{"formula": "Rb3TaTe4", "sg": "I-43m", "case": "+1.2% biaxial strain in the (001) plane", "xc": "SevenNet-0 (machine-learned potential)", "volume [Å³/atom]": 43}
{"formula": "AgCuBrI", "sg": "P3m1", "xc": "r2SCAN", "volume [Å³/atom]": 29}
{"formula": "trigonal GeSb4Se7", "sg": "P-3m1", "case": "at 4 GPa", "xc": "vdW-DF-cx", "volume [Å³/atom]": 25}
{"formula": "monoclinic C4S6", "sg": "P21/c", "case": "at 3 GPa", "xc": "rVV10", "volume [Å³/atom]": 16}
{"formula": "VTiSi4", "sg": "F222", "case": "+1.5% biaxial strain in the (001) plane", "xc": "PBEsol", "volume [Å³/atom]": 13}
{"formula": "MoNiAg2Al6", "sg": "Amm2", "case": "at 3 GPa", "xc": "HSE06", "volume [Å³/atom]": 15}
{"formula": "Li2AgAsI6", "sg": "R-3", "case": "at 2 GPa", "xc": "r2SCAN", "volume [Å³/atom]": 30}
{"formula": "trigonal Sn3Cd3SSe5", "sg": "P3m1", "xc": "PET-OMat-S (machine-learned potential)", "volume [Å³/atom]": 33}
{"formula": "cubic YMgAl4", "sg": "F-43m", "xc": "r2SCAN", "volume [Å³/atom]": 19}
{"formula": "tetragonal SrCu2SiS4", "sg": "P-42c", "case": "at 6 GPa", "xc": "HSE06", "volume [Å³/atom]": 20}
{"formula": "triclinic C5H6N2O5", "sg": "P-1", "xc": "HSE06+D3(BJ)", "volume [Å³/atom]": 9, "experimental value": "volume = 9.51 Å³/atom (298 K, diffraction)"}
{"formula": "cubic SrB6", "sg": "Pm-3m", "xc": "LDA", "volume [Å³/atom]": 10}
{"formula": "trigonal VZrS2Se2", "sg": "P-3m1", "case": "at 2 GPa", "xc": "rev-vdW-DF2", "volume [Å³/atom]": 20}
{"formula": "cubic MnAl12", "sg": "Im-3", "case": "at 20 GPa", "xc": "PBEsol", "volume [Å³/atom]": 14}
{"formula": "Sc3Ga", "sg": "P63/mmc", "xc": "rMS-RPBEl", "volume [Å³/atom]": 22}
{"formula": "tetragonal K2TeAt6", "sg": "I4/m", "xc": "PET-MAD-S 1.6 (machine-learned potential)", "volume [Å³/atom]": 48}
{"formula": "rhombohedral MgPd5", "sg": "R32", "xc": "PET-OMat-S (machine-learned potential)", "volume [Å³/atom]": 16}
{"formula": "orthorhombic Ag2GeSTe2", "sg": "Cmc21", "case": "+1.6% uniaxial strain along [100]", "xc": "PET-OMAD-S+D3(BJ) (machine-learned potential)", "volume [Å³/atom]": 26}
{"formula": "hexagonal Ta6FeAl2", "sg": "P-62m", "xc": "MACE-MPA-0 (machine-learned potential)", "volume [Å³/atom]": 17}
{"formula": "monoclinic CoCl3", "sg": "C2/m", "xc": "rev-vdW-DF2", "volume [Å³/atom]": 20}
{"formula": "hexagonal Li3Y3AgCuZn", "sg": "P-6", "xc": "PET-OMat-S (machine-learned potential)", "volume [Å³/atom]": 21}
{"formula": "tetragonal MnN", "sg": "I4/mmm", "xc": "PET-OMat-S (machine-learned potential)", "volume [Å³/atom]": 8}
{"formula": "tetragonal BaNiPdP4", "sg": "I-4m2", "xc": "PBEsol", "volume [Å³/atom]": 18}
{"formula": "trigonal KCdCrBr6", "sg": "P312", "case": "-1% biaxial strain in the (0001) plane", "xc": "SevenNet-l3i5 (machine-learned potential)", "volume [Å³/atom]": 34}